Ni-Cu-Zn compound Ni5Cu2Zn6 in I-43m
functional: r2SCAN meta-GGA
shear modulus μ: 56 GPa
Young's modulus: 150 GPa

K2N2O5 in Pmn2_1
functional: r2SCAN meta-GGA
ΔEf: -1.02 eV atom⁻¹

Ag2GeS3 in Cmc2_1
functional: r2SCAN meta-GGA
shear modulus μ: 14 GPa
Young's modulus: 40 GPa

CsNdS2 (cesium neodymium sulfide) in R-3m
functional: r2SCAN+rVV10
K0: 44 GPa

Hf-Os-Ga compound Hf5Os6Ga2 in I4/mmm
functional: r2SCAN meta-GGA
shear modulus μ: 134 GPa
Young's modulus: 336 GPa

FrSiON (010) surface in Cmce
functional: band alignment in G0W0 (on r2SCAN's bands)
ionisation energy of the most stable surface (G₀W₀): 3.35 eV
electron affinity from one-shot GW: -0.33 eV

Ta-W compound TaW4 in I4/m
functional: r2SCAN meta-GGA
K0: 296 GPa

Ir2InB (iridium indium boride) in P-62m
functional: r2SCAN meta-GGA
computed VBM–CBM gap: 0.00 eV

NbZrSr2Rb4O7N in Pc
functional: DD-RSH-CAM with spin-orbit coupling
computed VBM–CBM gap: 5.50 eV

Ca2BN2H in Pnma
functional: PBEsol ΔSCF, scaled to measurement
est. first 4f-to-5d transition energy of Ce(III) in absorption: 2.41 eV

IrSiTe3 in P-31m
functional: r2SCAN+rVV10
K0: 35 GPa

Re4CN in P-6m2
functional: DFT (PBEsol)
magnetic moment per atom: 0.00 μB per atom

Ca3PbSe4 in P2/c
functional: r2SCAN meta-GGA
ΔEf: -1.90 eV atom⁻¹

In2Si2O7 in Fd-3m
functional: r2SCAN meta-GGA
shear modulus μ: 109 GPa
Young's modulus: 287 GPa

NiAsSe in Pmn21, (110) surface, no spin
functional: r2SCAN+rVV10
specific surface energy: 0.71 J m-2

GaCuTeSe in Cc
functional: r2SCAN+rVV10
ionisation energy of a hydrogen-like donor: 6.4 meV
effective Bohr radius of a hydrogenic donor: 87.5 Å
total (electronic + ionic) dielectric constant ε0 for screening of a point charge: 12.8

La-Ru-Ir-In compound La3RuIr2In3 in P-62m
functional: DFT-LDA
magnetic moment per atom: 0.00 μB per atom

Ti7TcO16 (titanium technetium oxide) in C2/c
functional: r2SCAN meta-GGA
D_calc: 4.14 g/cm^3
E_compound − E_competing phases: 23 meV per atom
cohesive energy: 6.62 eV atom⁻¹

Sb2Po3 in C2/m
functional: HSE06 hybrid DFT
computed VBM–CBM gap: 0.00 eV

Pd24CuEr4Na3O32 in Imm2
functional: HSE06 hybrid DFT
remark: 4f moments left out
magnetic moment per atom: 0.00 μB per atom

BaAuSi (barium gold silicide) in P6_3/mmc
functional: r2SCAN meta-GGA
magnetic moment per atom: 0.00 μB per atom

ordered Mg0.5Cd0.5GeP2 in I-4
functional: DD-r2SCANH with spin-orbit coupling
DD-r2SCANH minimum direct gap minus fundamental gap: 0.01 eV

HfZr2N2 (hafnium zirconium nitride) in R-3m
functional: r2SCAN meta-GGA
magnetic moment per atom: 0.00 μB per atom

WCrCo2B2 (tungsten chromium cobalt boride) in Pmn2_1, (112) surface
functional: r2SCAN meta-GGA
specific surface energy: 3.04 J m-2

Mg3Al14O24 (magnesium aluminum oxide) in Cm
functional: G₀W₀@r2SCAN
smallest direct bandgap in single-shot GW (G₀W₀) with spin–orbit effects: 8.15 eV
computed G₀W₀+SOC gap difference Eg(direct) − Eg(fundamental): 0.15 eV

Cu2HgIn2S5 (copper mercury indium sulfide) in Cm
functional: r2SCAN meta-GGA
computed VBM–CBM gap: 0.00 eV

Co-Be-Ga compound Co5BeGa4 in P4/mmm, (112) surface
functional: r2SCAN meta-GGA
electron work function: 4.68 eV

Ta15C13 (tantalum carbide) in C2/m
functional: r2SCAN meta-GGA
shear modulus μ: 189 GPa
Young's modulus: 467 GPa

TeSe5 (11-1) surface in C2
functional: r2SCAN+rVV10
specific surface energy: 0.26 J m-2

Pd6Ga2B (palladium gallium boride) in P2_1/c
functional: r2SCAN meta-GGA
D_calc: 10.28 g/cm^3
cohesive energy: 4.55 eV atom⁻¹
total DOS at the Fermi energy: 0.336 per eV per atom

hexagonal GeSb2Te4
functional: r2SCAN+D4
D_calc: 6.29 g/cm^3
experiment: density = 6.467 g/cm³ (stable, layered, calculated from lattice parameters)

K4Na2O6 in Pbca
functional: HSE06+D3
computed VBM–CBM gap: 4.25 eV